Computed values

We ran PET-OMat-S (machine-learned potential) on BaPb [Cmcm, no. 63] and found that its E$_{form}$ is -0.59 eV/atom. In the lab, BaPb (Cmcm) shows a formation enthalpy of -150 kJ/mol.

When ZrTaTi$_2$Si$_4$ [Pmm2, no. 25] is calculated with PW91, the electronic DOS in a window of about ±0.2 eV centered on the Fermi energy is 0.536 states/eV per atom.

When PbZnSeTe [Fmmm, no. 69] (pressurized to 4 GPa) is calculated with PBEsol, the first-shell Pb bond distance (max.) is 2.981 Å and the relative volume change is -14.43 %.

We ran SevenNet-0+D3(BJ) (machine-learned potential) on InB$_6$N$_7$ [Fmm2, no. 42] and found that its V/N is 10.2 Å³/atom.

When LiPbAlBi$_2$ [Pmmm, no. 47] (+1.2% (001) biaxial strain) is calculated with PBEsol, the elastic strain energy is 0.527 meV/atom and the average in-plane stress (tensile positive) is 0.226 GPa.

When Pb$_4$C$_3$Ge [Amm2, no. 38] is calculated with PBE+D3 (remark: doubtful: it includes the strain energy of another functional's geometry), the E$_{form}$ is 1.28 eV/atom.

We ran PW91 on coloradoite (mercury telluride) and found that its V/N is 36.6 Å³/atom. In experiments on it, the volume is 33.85 Å³/atom (diffraction).

When SnI$_4$ (tin(IV) iodide) [P$\bar{4}$3m, no. 215] is calculated with r2SCAN+D3(BJ), the B$_0$ is 5 GPa. Measurements on SnI4 (Pa-3) find a bulk modulus of 7.9 GPa (298 K, isothermal).